{"formula": "In3PAs2", "sg": "Imm2", "case": "(010) surface, 6.3 Å film", "measured": "bulk In3PAs2 (alloy, F-43m): band gap 0.7 eV (0 K, transmission edge and photoluminescence)", "xc": "HSE06", "calculated band gap [eV]": 1.06}
{"formula": "Ga4As3P", "sg": "P-43m, No. 215", "xc": "PBE", "incompressibility [GPa]": 65}
{"formula": "LaNiBP (100)", "sg": "P4/nmm, No. 129", "case": "10.1 Å film", "xc": "PBE", "calculated band gap [eV]": 0.00}
{"formula": "SbPO4", "sg": "P21/m, No. 11", "case": "two-dimensional (2D) nanosheet, 1 layer", "xc": "PBE+D3(BJ)", "electron affinity χ [eV]": 2.31}
{"formula": "Ge2SiC", "sg": "P3m1, No. 156", "xc": "PBEsol", "D(E) averaged from about 0.4 eV below to about 0.4 eV above EF [states/eV per atom]": 0.185}
{"formula": "HfSnO4 (010)", "sg": "P21/m, No. 11", "case": "6.9 Å film", "xc": "PBE0@PBE", "calculated smallest valence-to-conduction band gap at the same k-point [eV]": 5.338}
{"formula": "SnBiSbTe4", "sg": "R-3m, No. 166", "xc": "r2SCAN+rVV10", "average volume per atom [Å³ per atom]": 33.4}
{"formula": "In4Sb3As", "sg": "P-43m, No. 215", "case": "neutral arsenic-on-antimony antisite defect (As(Sb)), 32-atom cell, from the pure elements", "xc": "LDA", "remark": "doubtful: it includes the strain energy of another functional's geometry", "energy of formation [eV]": 0.03}
{"formula": "marcasite-type FeSe2", "sg": "Pnnm", "measured": "formation enthalpy -109 kJ/mol, or -0.376 eV per atom (give or take 0.052, at 298 K)", "xc": "rSCAN", "remark": "doubtful: it includes the strain energy of another functional's geometry", "heat of formation [eV per atom]": -0.32}
{"formula": "TaV4Mo", "sg": "F-43m", "case": "Nb substituting for V, 1 in 16", "xc": "MACE-MPA-0 (machine-learned potential)", "ΔE_sub [eV]": 1.01}
{"formula": "3R-MoTe2", "sg": "R3m", "case": "sheet, 2 layers", "measured": "MoTe2 (P63/mmc): ionisation energy 4.9 eV ((0001) face, photoemission)", "xc": "PW91", "remark": "doubtful", "VBM depth below vacuum [eV]": 4.85}
{"formula": "SnGe2Sb2Te6", "sg": "Cm, No. 8", "xc": "r2SCAN+rVV10", "cell length a [Å]": 7.360, "lattice parameter b [Å]": 4.254, "length of lattice vector c [Å]": 21.64}
{"formula": "WMoSe4", "sg": "P-6m2, No. 187", "case": "under +2.4% of biaxial strain in the (0001) plane", "measured": "Mo0.5W0.5Se2 (monolayer, P63/mmc): optical gap 1.57 eV (monolayer, 300 K, photoluminescence)", "xc": "HSE06", "calculated maximum bandgap in the neighbourhood of the Fermi energy [eV]": 1.305, "calculated energy gap between occupied and unoccupied states [eV]": 1.305}
{"formula": "CsCl-type FeCo", "measured": "ordered moment 2.8 μB (for Fe, ordered alloy, approximate, neutron diffraction and magnetization)", "xc": "PBEsol", "D(E) averaged from about 0.2 eV below to about 0.2 eV above EF [states/eV per atom]": 0.783, "average vF [10⁵ m/s]": 3.744, "spin polarization near EF [%]": -59.56, "maximum local spin moment [Bohr magnetons]": 2.742}
{"formula": "Si3CGe2 (100)", "sg": "Imm2, No. 44", "case": "3.6 Å film", "xc": "PBE", "VBM depth below vacuum [eV]": 4.90}
{"formula": "HfZrO4", "sg": "I41/a", "xc": "PBE", "remark": "doubtful", "reciprocal of the direction-averaged inverse hole effective mass [mₑ]": 1.316}
{"formula": "K2Na3Cl5 (100)", "sg": "I4/mmm, No. 139", "case": "6.3 Å film", "xc": "PBE+D3", "electron affinity χ [eV]": 1.79}
{"formula": "Mg3ZnSn2O8", "sg": "R-3m, No. 166", "xc": "MACE-MPA-0 (machine-learned potential)", "average volume per atom [Å³ per atom]": 11.7}
{"formula": "Pd2SnGe", "sg": "Pmn21", "xc": "LDA (VWN)", "D(E) averaged from about 0.4 eV below to about 0.4 eV above EF [states/eV per atom]": 0.271}
{"formula": "SnSiO4", "case": "slab model of the (010) surface, about 9 Å thick ({100} on the underlying tetragonal axes)", "xc": "GLLB-SC", "calculated band gap [eV]": 4.52}
{"formula": "WMo2 (010)", "sg": "Fmmm, No. 69", "case": "11.1 Å film", "xc": "PBEsol", "D(E) averaged from about 0.2 eV below to about 0.2 eV above EF [states/eV per atom]": 0.778}
{"formula": "Li2Na5AgO4", "sg": "C2/m, No. 12", "xc": "PBE", "calculated band gap [eV]": 1.08}
{"formula": "InSbSe3", "sg": "C2/m, No. 12", "case": "two-dimensional (2D) nanosheet, 1 layer", "xc": "PBE+D3(BJ)", "energy of cleavage [J/m^2]": 0.41}
{"formula": "SrPbCuO3 (100)", "sg": "Imm2, No. 44", "case": "3.5 Å film", "xc": "PBEsol", "D(E) averaged from about 0.2 eV below to about 0.2 eV above EF [states/eV per atom]": 0.204}
{"formula": "kesterite Cu2ZnSnS4", "case": "antimony dopant on a tin site (Sb(Sn)), 1 in 4", "xc": "SevenNet-l3i5 (machine-learned potential)", "ΔE_sub [eV]": 0.87}
{"formula": "alpha-BeBr2", "xc": "HSE06@PBE", "calculated maximum bandgap in the neighbourhood of the Fermi energy [eV]": 6.536, "calculated energy gap between occupied and unoccupied states [eV]": 6.536}
{"formula": "A-type Y2O3", "sg": "P-3m1", "measured": "Y2O3 (Ia-3): band gap 5.6 eV (approximate value)", "xc": "HSEsol", "calculated band gap [eV]": 5.67}
{"formula": "MgCd4HgSeS5", "sg": "Cm, No. 8", "xc": "r2SCAN", "calculated density [g/cc]": 4.929, "nearest-neighbor distance averaged over all atoms [Å]": 2.523, "cell length a [Å]": 15.38, "lattice parameter b [Å]": 4.185, "length of lattice vector c [Å]": 9.914, "lattice angle β of the conventional cell [degrees]": 105.2}
{"formula": "CdSnAs2", "sg": "R-3m, No. 166", "case": "aluminum dopant on a cadmium site (Al(Cd)), 1 in 7", "xc": "PBEsol", "D(E) averaged from about 0.4 eV below to about 0.4 eV above EF [states/eV per atom]": 0.487}
{"formula": "Cd2Sb2O7", "sg": "Fd-3m, No. 227", "xc": "r2SCAN", "calculated maximum bandgap in the neighbourhood of the Fermi energy [eV]": 1.045, "calculated energy gap between occupied and unoccupied states [eV]": 1.045}
{"formula": "3R-GaSe", "case": "two-dimensional (2D) nanosheet, 1 layer", "measured": "GaSe (R3m): band gap 3.5 eV (film, doped, 1 layer, 77 K, Scanning tunnelling spectroscopy)", "xc": "HSE06@PBE", "calculated band gap [eV]": 2.85}
{"formula": "VO2(R)", "xc": "HSE06", "maximum local spin moment [Bohr magnetons]": 0.827}